Simulation summary

WTi2C2Si in P63/mmc, Sn substituting for Si, 1 in 8
functional: r2SCAN
lattice constant a: 3.086 Å
lattice constant c: 17.66 Å
mean distance from the doped site to its 6 nearest neighbours: 2.789 Å
change in volume per atom: 1.320 %

strontium selenate in P2<sub>1</sub>/c, No. 14
functional: HSE06
lattice constant a: 6.911 Å
lattice constant b: 7.390 Å
lattice constant c: 8.674 Å
density: 4.314 g/cm³
mean distance to the nearest neighbour: 1.791 Å
β of the conventional cell: 126.7 °
measured: b = 7.34 Å (single crystal, single-crystal X-ray diffraction, on the paper's own axes), density 4.23 g/cm³ (monoclinic)